First-principles data

Task: estimate the r²SCAN result for Zr3NbTi2Ge4 (space group Amm2) (+0.8% biaxial strain in the (100) plane).
Answer: lattice parameter a 3.702 Å, cell length b 9.910 Å, length of lattice vector c 9.842 Å, ρ_calc 6.923 g/cc, mean nearest-neighbour (NN) spacing 2.659 Å and minimum distance from Nb to its nearest neighbors 2.654 Å

Q: What does r²SCAN give for ordered In0.5Ga0.5P (space group P3m1)?
A: The lattice parameter a is 4.000 Å, the length of lattice vector c is 6.621 Å, the ρ_calc is 4.461 g/cc, the mean nearest-neighbour (NN) spacing is 2.413 Å, the minimum distance from In to its nearest neighbors is 2.501 Å and the longest In–neighbour distance in the first coordination sphere is 2.557 Å.

Q: What does GGA-PBEsol give for GaFeCr2N (space group P4/mmm) (+2.4% biaxial strain in the (001) plane)?
A: The lattice parameter a is 3.853 Å, the length of lattice vector c is 3.694 Å, the ρ_calc is 7.375 g/cc, the mean nearest-neighbour (NN) spacing is 2.043 Å, the minimum distance from N to its nearest neighbors is 1.847 Å and the longest N–neighbour distance in the first coordination sphere is 1.927 Å.

Q: What does HSE give for RuScSr2O6 (space group C2/m)?
A: The lattice parameter a is 9.734 Å, the cell length b is 5.621 Å, the length of lattice vector c is 5.659 Å, the ρ_calc is 5.489 g/cc, the mean nearest-neighbour (NN) spacing is 2.072 Å and the angle β between the conventional lattice vectors a and c is 125.4 deg.
Experiment gives RuScSr2O6 (C2/m) b = 5.627 Å (powder, combined neutron and synchrotron X-ray Rietveld refinement, on the paper's own axes).

Task: estimate the GGA-PBEsol result for Co7Ti (space group P-6m2) (+1.5% biaxial strain in the (0001) plane) (remark: doubtful).
Answer: lattice parameter a 5.051 Å, length of lattice vector c 3.979 Å, ρ_calc 8.696 g/cc, mean nearest-neighbour (NN) spacing 2.451 Å, minimum distance from Co to its nearest neighbors 2.429 Å and longest Co–neighbour distance in the first coordination sphere 2.622 Å

Task: estimate the HSE result for Ca2CdPBi (space group Cmc21) (-1.5% uniaxial strain along [100]).
Answer: lattice parameter a 4.362 Å, cell length b 17.64 Å, length of lattice vector c 7.022 Å, ρ_calc 5.315 g/cc, mean nearest-neighbour (NN) spacing 2.859 Å and minimum distance from Cd to its nearest neighbors 2.678 Å

Task: estimate the r²SCAN result for YbMn2Ge2 (space group I4/mmm) (remark: not the ground state).
Answer: lattice parameter a 4.151 Å, length of lattice vector c 10.86 Å, ρ_calc 7.596 g/cc, mean nearest-neighbour (NN) spacing 2.661 Å, minimum distance from Yb to its nearest neighbors 3.194 Å and longest Yb–neighbour distance in the first coordination sphere 3.418 Å
Experimentally, YbMn2Ge2 (I4/mmm) has a = 4.067, c = 10.871 Å (CeAl2Ga2 type).

Task: estimate the HSE result for 2H-NiBaO3 (space group P63/mmc).
Answer: lattice parameter a 5.645 Å, length of lattice vector c 4.775 Å, ρ_calc 6.150 g/cc and mean nearest-neighbour (NN) spacing 2.050 Å
In experiments on it, a = 5.64, c = 4.81 Å (2H hexagonal perovskite, powder, 300 K, XRD).

Task: estimate the r²SCAN result for Sc2FeVO6 (space group R3) (-2.4% biaxial strain in the (0001) plane).
Answer: lattice parameter a 5.071 Å and mean nearest-neighbour (NN) spacing 1.962 Å

Task: estimate the GGA-PBEsol result for CoV5 (space group Cmmm).
Answer: lattice parameter a 2.928 Å, cell length b 12.24 Å, length of lattice vector c 4.124 Å, ρ_calc 7.049 g/cc and mean nearest-neighbour (NN) spacing 2.489 Å

Task: estimate the r²SCAN result for ordered KTa0.5Nb0.5O3 (space group Cm) (+1% uniaxial strain along [001]).
Answer: lattice parameter a 5.651 Å, cell length b 5.646 Å, length of lattice vector c 8.077 Å, ρ_calc 5.774 g/cc, mean nearest-neighbour (NN) spacing 2.089 Å and minimum distance from O to its nearest neighbors 1.895 Å

Q: What does r²SCAN give for Lu3O4At (space group P4/mmm)?
A: The lattice parameter a is 3.895 Å, the length of lattice vector c is 9.246 Å, the ρ_calc is 9.457 g/cc and the mean nearest-neighbour (NN) spacing is 2.352 Å.